Computed values

GaAl3N3P in #8, +1.5% biaxial strain in the (010) plane
functional: HSE
volume: 13.1 Å³/atom

VMo2CrO6 in #146
functional: GGA-PBEsol
volume: 9.6 Å³/atom

NbRu2Cu in #225
functional: vdW-DF-cx
calculated band gap Eg: 0.00 eV

Ba8NiPt3 in #166
functional: HSE
heat of formation: -0.53 eV/atom

Y2PbSnO6 in #148
functional: GGA-PBEsol
remark: doubtful
mh* (harmonic average over directions): 7.597 m0

FrCs3At4 in #229
functional: GGA-PBEsol
longitudinal sound velocity vl (polycrystalline): 1.873 km/s
transverse acoustic velocity vT in polycrystalline form: 1.085 km/s
Debye characteristic temperature from elastic data: 97.58 K

ScTlSnBr6 in #149
functional: r²SCAN
remark: doubtful
mh* (harmonic average over directions): 2.726 m0

V2Co3 in #139
functional: GGA-PBEsol
volume: 11.1 Å³/atom

Ge3Si in #160
functional: revTPSS
remark: doubtful: it includes the strain energy of another functional's geometry
heat of formation: 0.02 eV/atom

Mg2Pb2SSe3 in P3m1
functional: GGA-PBEsol
remark: without LO-TO splitting
ω_max(Γ): 319 cm^-1

Rb2PdH6 in #225
functional: rSCAN
remark: doubtful
mh* (harmonic average over directions): 3.911 m0

CdGa4P4Se in #160
functional: LDA
electron band mass: 0.09 m0

SrCaI4 in #65
functional: r²SCAN
calculated band gap Eg: 4.00 eV

Hf2Pt3Al in #166
functional: HSE
calculated band gap Eg: 0.00 eV

MgHgTe2 in P3m1, at 1 GPa
functional: PET-MAD-S 1.6 (machine-learned potential)
volume: 33.8 Å³/atom

IrPd3In4 in #123
functional: HSE
remark: doubtful: it includes the strain energy of another functional's geometry
heat of formation: -0.59 eV/atom

LaNiSi in #43
functional: PBEsol+DMFT
maximum long-time d-shell magnetic moment in the paramagnetic phase: 0.067 μ_B
max. instantaneous d moment: 1.009 μ_B
m*/m_band: 1.149

NiCuAl2 in R3m
functional: r²SCAN
volume: 12.7 Å³/atom

CaZn7O8 in #156
functional: vdW-DF3-opt2
volume: 12.6 Å³/atom

Sn2PbSiO8 in Imm2
functional: PET-MAD-S 1.6 (machine-learned potential)
remark: without LO-TO splitting
ω_max(Γ): 797 cm^-1

tin(IV) sulfide in #14
functional: HSE06+D3(BJ)
volume: 25.8 Å³/atom

BaSrHgAs2 in Cmc21
functional: MS-B86bl
volume: 31.1 Å³/atom

monoclinic silver(I) carbonate
functional: r²SCAN
unit-cell edge length a: 3.180 Å
cell length b: 9.643 Å
unit-cell edge length c: 4.903 Å
ρ_calc: 6.103 g/cm3
mean nearest-neighbor separation: 1.597 Å
angle β between the conventional lattice vectors a and c: 93.59 deg
expt.: a = 4.852, b = 9.549, c = 3.254 Å (295 K, synchrotron X-ray powder diffraction, on the paper's own axes), density 6.077 g/cm³ (given as specific gravity)

Mg2CdHgZnS5 in #8
functional: PET-OMat-S (machine-learned potential)
volume: 23.8 Å³/atom